Simulation summary

Experiment gives SiC (F-43m) a density of 3.21 g/cm³ (β (3C), 293 K) and a cohesive energy of 6.34 eV per atom (β (cubic)).
Q: What does r2SCAN+rVV10 give for 3C-SiC (space group F-43m)?
A: The mass per unit volume is 3.23 g/cm3, the signed distance to the hull of all other phases (positive above) is -324 meV/atom and the cohesive energy is 6.59 eV atom⁻¹.

Q: What does r2SCAN meta-GGA give for rock-salt SnAs (space group Fm3̄m)?
A: The mass per unit volume is 6.76 g/cm3, the cohesive energy is 3.09 eV atom⁻¹ and the total density of states (TDOS) at EF is 0.316 per eV per atom.

Task: estimate the r2SCAN+U result for Li11Mn2Rh4Ir3O20 (space group P-1).
Answer: enthalpy of formation -1.6 eV atom⁻¹

Q: What does r2SCAN meta-GGA give for SrGaRuO5 (space group C2/c)?
A: The calculated energy gap is 1.2 eV.

Q: What does HSE06 hybrid DFT give for orthorhombic TlCuHfSe₃ (space group Cmcm)?
A: The calculated energy gap is 1.2 eV.

Task: estimate the PBEsol+DMFT at 600 K result for rhombohedral Zn₂Al₃CrO₈ (space group R3̄m).
Answer: share of the density of states projected onto magnetic ions at the poorer edge of that gap 83 %

When K4Mn3F12 (I41/amd) is measured, the volume is 14.97 Å³/atom (diffraction).
Task: estimate the r2SCAN+U result for monoclinic K₄Mn₃F₁₂ (space group P2/m).
Answer: atomic volume 15 Å³/atom

Task: estimate the r2SCAN meta-GGA result for Na4Al3Si3O13 (space group C2) (remark: the magnetic order is undecided).
Answer: largest atomic magnetic moment 0.88 Bohr magnetons and saturation magnetic polarisation Js 0.04 T